DFT results

At the r²SCAN level, Ba6S5Te (space group C2/m) (remark: doubtful) shows an electron effective mass of 0.44 m_e. At the r²SCAN level, Pt2Ru (space group P-3m1) shows an elastic constant C13 of 192.9 GPa, an elastic constant C33 of 472.0 GPa, an elastic constant C44 of 101.8 GPa, a Poisson's ratio (Hill average) of 0.330, a longitudinal speed of sound in a polycrystal of 4.877 km/s and a transverse speed of sound in a polycrystal of 2.458 km/s. According to GGA-PBEsol, SnCdAgCuSSe3 (space group P1) has a formation energy of -0.3 eV/atom. According to HISS, SnCu2S3 (space group Imm2) (biaxial ε_∥ = +2%, (001) plane) (remark: doubtful) has a calculated band gap of 1.1 eV. According to GGA-PBEsol, Mn2CoAl (space group F-43m) (-1% uniaxial strain along [001]) (remark: doubtful) has a largest spin moment on one atom of 2.386 μB, an energy relative to the unstrained cell of 0.702 meV/atom and a uniaxial stress, positive in tension of -2.058 GPa. At the rVV10 level, Pb2TeCl2 (space group R-3m) shows a hole mass (harmonic mean over directions) of 1.003 m_e, a shear modulus (Hill average) of 11.76 GPa, a Young's modulus (Hill average) of 30.60 GPa, an elastic constant C11 of 54.18 GPa and an elastic constant C12 of 18.79 GPa. According to B3LYP, AuO2F6 (space group P-1) (P = 2 GPa) has a magnetic moment of 0.1 μB/atom. According to HSE, Pd2TiLa (space group P4/mmm) (in the unit cell of LaScPd2) (remark: doubtful) has a mean Fermi velocity of 4.300 10⁵ m/s. At the HSE level, ordered SrSe0.5Te0.5 (space group R3m) shows a calculated band gap of 2.6 eV. According to r²SCAN, Mg7S3SeTe3 (space group R3m) has a density of 3.124 g/cm³, a mean distance to the nearest neighbour of 2.560 Å, a lattice constant a of 4.265 Å, a lattice constant c of 73.70 Å and a mean distance from the Mg site to its 4 nearest neighbours of 2.625 Å. According to HSE12s, Hg3Mg3Se5Te (space group P3m1) has a calculated smallest direct gap of 0.182 eV. At the r2SCAN+SOC level, SnNi (space group P6/mmm) shows a volume of 17 Å³/atom. When SnNi (P63/mmc) is measured, the volume is 18.18 Å³/atom (diffraction). According to GGA-PBEsol, Au3Rh2 (space group I4/mmm) (remark: doubtful: two programs disagree under PBEsol) has a magnetic moment of 0.2 μB/atom. According to r2SCAN0, ordered Cd0.8Mg0.2Se0.4Te0.6 (space group Imm2) has a calculated smallest direct gap of 2.587 eV. At the r²SCAN level, AgAuCl6 (space group P312) ([0001]–[1-100] shear strain: +3.38%) shows a calculated smallest direct gap of 0.352 eV. At the HSE06+D3(BJ) level, Sn4N4At3Br (space group Fmm2) shows a calculated smallest direct gap of 1.232 eV. At the GGA-PBEsol level, orthorhombic LaScO3 (space group Pnma) (+1.6% biaxial strain in the (001) plane, other dimensions held) shows a lowest optical phonon at the zone centre (negative if imaginary) of 86.76 cm⁻¹, a mean electronic relative permittivity of 5.054 and a long-wavelength refractive index (mean over directions) of 2.248. In the lab, LaScO3 (Pnma) shows a refractive index of 2.15 (film, ellipsometry at 400 nm). At the r2SCAN+D3(BJ) level, CdCu2Cl4 (space group P-42m) (in the unit cell of Cu2ZnCl4) (remark: without LO-TO splitting) shows a highest zone-center phonon of 302 cm-1. At the LDA level, In2ZrY2 (space group Immm) (remark: doubtful: it includes the strain energy of another functional's geometry) shows a formation energy of -0.3 eV/atom. At the GGA-PBEsol level, ordered Ga0.8Al0.2P (space group I-4) shows a bulk modulus of 85 GPa. At the r²SCAN level, In3AuBa2 (space group Cm) shows a density of states within about 0.2 eV of the Fermi level of 0.632 states/eV per atom. At the OFR2 level, Ta2NbWC3 (space group R3m) shows a density of states within about 0.2 eV of the Fermi level of 0.356 states/eV per atom. According to r²SCAN, In3TlFr2Cl6 (space group Amm2) (remark: doubtful: the cells may differ in a second way, such as a distortion that only some of them made, so their differences needn't come from the stated change) has a mean distance from In to its 6 nearest neighbours of 3.347 Å. At the r²SCAN level, Si2SeS3 (space group C2) shows a bulk modulus of 29 GPa. At the r²SCAN level, AlAgSeS (space group I2_12_12_1) shows a hole mass (harmonic mean over directions) of 1.045 m_e, a highest zone-centre vibration of the computed cell of 429.5 cm⁻¹ and an energy of mixing from AgAlSe2 and AgAlS2 in the I-42d structure of 4.512 meV/atom. At the r²SCAN level, BAl3N3P (space group Amm2) shows a formation energy of -1.1 eV/atom. According to PET-MAD-S 1.6 (machine-learned potential), Ag2CdSnSeSTe2 (space group Cm) has a volume of 30 Å³/atom. According to LDA, ordered Mg0.5Zn0.5O (space group R3m) (biaxial ε_∥ = -1%, (0001) plane) has a volume of 11 Å³/atom. At the PBEsol+SOC level, Pt4Ru (space group R-3m) shows a density of states within about 0.2 eV of the Fermi level of 1.368 states/eV per atom. At the GGA-PBEsol level, AuYBaTe3 (space group Cmcm) (in the unit cell of BaLaAuTe3) shows a calculated smallest direct gap of 0.841 eV. At the LDA level, YGdO2F2 (space group C2/m) shows a magnetic moment of 1.2 μB/atom. According to MACE-MPA-0 (machine-learned potential), BiZn4TeSBr (space group I-4m2) has a lowest optical phonon at the zone centre (negative if imaginary) of -63.38 cm⁻¹.